CdNiO2 (P3m1) by optB88-vdW => average DOS within approximately ±0.4 eV of the Fermi level 0.528 states/eV per atom, spin polarization ratio near the Fermi energy -69.97 %, maximum local spin moment 1.530 μB
Li4ZnFeO4 (P-3m1), (1,1) superlattice by LDA => average DOS within approximately ±0.4 eV of the Fermi level 0.179 states/eV per atom, spin polarization ratio near the Fermi energy -99.99 %, maximum local spin moment 3.381 μB
α-NiS (P63/mmc) by PBE => average DOS within approximately ±0.4 eV of the Fermi level 0.753 states/eV per atom
NbCoPtAl (Pmmm) by LDA (remark: doubtful: the average over energy may be far from the value at the Fermi level itself, and can even change the other way) => average DOS within approximately ±0.4 eV of the Fermi level 1.050 states/eV per atom
MnFePtNi (P4mm) by r²SCAN+rVV10 => average DOS within approximately ±0.4 eV of the Fermi level 0.569 states/eV per atom, spin polarization ratio near the Fermi energy -45.73 %, maximum local spin moment 3.742 μB
rock-salt TiN (Fm-3m) by r2SCAN => average DOS within approximately ±0.4 eV of the Fermi level 0.412 states/eV per atom
Cu2PdSn (Pmn21) by PBE => average DOS within approximately ±0.4 eV of the Fermi level 0.347 states/eV per atom
ZrScRu6C2 (P4/mmm), (1,1) superlattice by LDA => average DOS within approximately ±0.4 eV of the Fermi level 0.453 states/eV per atom
MnP-type PdSi (Pnma) by rVV10 => average DOS within approximately ±0.4 eV of the Fermi level 0.267 states/eV per atom
fct CoPt, (1,1) superlattice by WC => average DOS within approximately ±0.4 eV of the Fermi level 1.171 states/eV per atom, spin polarization ratio near the Fermi energy -63.55 %, maximum local spin moment 2.001 μB; vs experimental value: CoPt (P4/mmm): ordered moment 1.7 μB (for Co, on a powder)
Zr2TaNbN4 (P21/m), (2,2) superlattice by TPSS => average DOS within approximately ±0.4 eV of the Fermi level 0.346 states/eV per atom
LaYNi2C4 (Pmm2), (1,1) superlattice by PBE => average DOS within approximately ±0.4 eV of the Fermi level 0.373 states/eV per atom
ZnO (P4/nmm) by PBE+D3(BJ) (remark: doubtful) => average DOS within approximately ±0.4 eV of the Fermi level 0.054 states/eV per atom
FeCo2CSn (P4/mmm) by r2SCAN => average DOS within approximately ±0.4 eV of the Fermi level 0.480 states/eV per atom, spin polarization ratio near the Fermi energy -23.50 %, maximum local spin moment 1.967 μB
HfTiPdZn (P4mm), (1,1) superlattice by PBE => average DOS within approximately ±0.4 eV of the Fermi level 0.927 states/eV per atom
Zr2CN (P-3m1), (3,3) superlattice by PBEsol => average DOS within approximately ±0.4 eV of the Fermi level 0.258 states/eV per atom